Simulation summary

Within PET-MAD-S 1.6+D3(BJ) (machine-learned potential), Hg3ZnSeTe3 [Pmm2, orthorhombic] (remark: without LO-TO splitting) is found to have a highest-frequency Γ mode without LO–TO splitting of 189 1/cm.
Within DFT-PBEsol, Cs2HgClBr3 [Immm, orthorhombic] ((100) in-plane biaxial strain of +1%) is found to have a computed energy gap of 1.20 eV.
Within DFT-r2SCAN, Bi2ScO4F [C2/m, monoclinic] (at the lattice parameters of Bi2TlO4F) is found to have a computed energy gap of 2.77 eV.
Ga2Al4N3As3 [Cm, monoclinic] (ε_[100] = +1.6%, uniaxial) was studied in DFT-PBEsol, where its a equals 13.54 Å, its length of lattice vector b equals 3.530 Å, its lattice constant c equals 8.402 Å, its calculated density equals 4.412 g/cm^3, its average nearest-neighbor distance ⟨d_NN⟩ equals 2.087 Å and its minimum first-shell coordination distance d_min of N equals 1.876 Å.
Within DFT-PBEsol, Tl2BaSn2Te4 [C2/m, monoclinic] (ε_[010] = +1.5%, uniaxial) (remark: doubtful) is found to have a relative permittivity ε_r (electronic contribution, averaged over directions) of 17.89 and a n_∞ (orientational average) of 4.230.
CdHgSeTe [Pmm2] was studied in r²SCAN+D3(BJ)-ATM (remark: doubtful: the gap is so narrow that the bands may be crossed or inverted), where its computed minimum direct band gap equals 0.126 eV.
Within SG4, La4SnSe3 [I4/mmm, tetragonal] (ε_[100] = -0.8%, uniaxial) is found to have a density of states within about 0.2 eV of the Fermi energy of 0.434 states/eV per atom, a strain energy of 1.025 meV per atom and a uniaxial stress (tension positive) of -1.396 GPa.
Within r²SCAN-L, WNbC2 [Pmm2, orthorhombic] is found to have a volume per atom of 11.1 Å3/atom.
hexagonal ZrO [P-62m, hexagonal] (shear strain of +3.6% between the [0001] and [1-100] directions) was studied in DFT-r2SCAN, where its frequency of the lowest Γ-point optical mode (negative values denote imaginary frequencies) equals 188.5 1/cm.
Within DFT-r2SCAN, Nb3Au [Pm-3n] is found to have a compression modulus of 194 GPa.
Within DFT-PBEsol, FeZn2 [Cmcm, orthorhombic] is found to have a density of states within about 0.2 eV of the Fermi energy of 0.391 states/eV per atom, a spin polarization ratio near the Fermi energy of -23.21 %, a polycrystalline shear modulus in the Voigt-Reuss-Hill approximation of 53.87 GPa, a Young's modulus (Voigt–Reuss–Hill average) of 141.7 GPa, a maximum site-projected spin moment of 2.302 Bohr magnetons and a Hill-averaged Poisson ratio of 0.315.
SrAlSiP3 [P2_1, monoclinic] was studied in DFT-PBEsol, where its relative permittivity ε_r (electronic contribution, averaged over directions) equals 9.305 and its n_∞ (orientational average) equals 3.050.
PoSe2 [C2/m] was studied in vdW-DF, where its compression modulus equals 18 GPa.
Within DFT-HSE06, SrCaAl [P4/nmm] is found to have a frequency of the lowest Γ-point optical mode (negative values denote imaginary frequencies) of 74.27 1/cm.
Experiment gives Sb2O3 (Pccn) a volume of 16.56 Å³/atom (diffraction). Within DFT (LDA), Sb2O3 [Pccn] is found to have a volume per atom of 15.9 Å3/atom.
When ZnS (P63mc) is measured, the band gap is 3.85 eV (4H). 4H-ZnS [P6_3mc, hexagonal] was studied in HSE12, where its computed minimum direct band gap equals 3.820 eV.